Task: estimate the r2SCAN result for CaNd2Os3Si9 in Cmmm, no. 65 (remark: 4f moments left out).
Answer: net magnetization 0.00 μB/atom

Task: estimate the r2SCAN result for Bi4Hf4Mn7 in P-3m1, no. 164.
Answer: net magnetization 0.00 μB/atom

Task: estimate the r2SCAN result for Be2Ge4Ni9 in I-42m, no. 121.
Answer: net magnetization 0.00 μB/atom

Task: estimate the r2SCAN result for full-Heusler MnPd2Sb.
Answer: net magnetization 1.12 μB/atom
As measured, MnPd2Sb (Fm-3m) has a saturation moment per atom of 1.1 μB (powder).

Q: What does r²SCAN+rVV10 give for Bi2RaTe4 in R-3m, no. 166?
A: The net magnetization is 0.00 μB/atom.

Task: estimate the r²SCAN+rVV10 result for Bi2S6Zn3 in I-43m, no. 217.
Answer: net magnetization 0.00 μB/atom

Q: What does r2SCAN give for Ta8Mo4AsS23 in Cm?
A: The net magnetization is 0.00 μB/atom.

Task: estimate the r²SCAN+rVV10 result for P2Sr2Zn in Cmc2_1, no. 36.
Answer: net magnetization 0.00 μB/atom

Q: What does HSE06 give for La2O4Sr in Fd-3m, no. 227?
A: The net magnetization is 0.00 μB/atom.

Task: estimate the r2SCAN result for C2Si2Zr3 in P6_3/mmc, no. 194.
Answer: net magnetization 0.00 μB/atom

Q: What does r²SCAN+U give for MnNiO4Zn in Imma, no. 74?
A: The net magnetization is 0.14 μB/atom.
In the lab, MnNiO4Zn (spinel, Fd-3m) shows a saturation moment per atom of 0.124 μB (4.2 K).

Task: estimate the r²SCAN+rVV10 result for C3MgN2Si4 in I-4m2, no. 119.
Answer: net magnetization 0.00 μB/atom

Task: estimate the r2SCAN result for CaIn4Pt in Cmcm, no. 63.
Answer: net magnetization 0.00 μB/atom

Task: estimate the r²SCANh result for Cd7Mg8P32PdSi16 in P-4, no. 81.
Answer: net magnetization 0.00 μB/atom

Task: estimate the r²SCAN+rVV10 result for CsSc15In14Hf6Se42 in R-3.
Answer: net magnetization 0.00 μB/atom

Task: estimate the r2SCAN result for Na2NbSi4O11 in I4/m (remark: the magnetic order is undecided).
Answer: net magnetization 0.00 μB/atom

Q: What does r2SCAN give for LiMg2Pd2 in I4/mmm, no. 139?
A: The net magnetization is 0.00 μB/atom.

Task: estimate the r²SCAN+rVV10 result for Ba2Ca3Sb3 in P6_3/mcm, no. 193.
Answer: net magnetization 0.00 μB/atom

Q: What does r2SCAN give for Hf3NOs2W in Fd-3m, no. 227?
A: The net magnetization is 0.00 μB/atom.

Q: What does r²SCAN+U give for Cu2AuV3O12 in C2/c?
A: The net magnetization is 0.00 μB/atom.

Q: What does r²SCAN+U give for MgO2Sr in P4/mmm, no. 123?
A: The net magnetization is 0.00 μB/atom.

Task: estimate the r²SCAN+rVV10 result for Ba3SSn in Pnma, no. 62.
Answer: net magnetization 0.00 μB/atom

Task: estimate the r²SCAN+rVV10 result for Cs2F2HfO8Sr2Ti2 in Fmm2, no. 42.
Answer: net magnetization 0.00 μB/atom

Task: estimate the HSE06 result for LaN3W in Pca2_1, no. 29.
Answer: net magnetization 0.00 μB/atom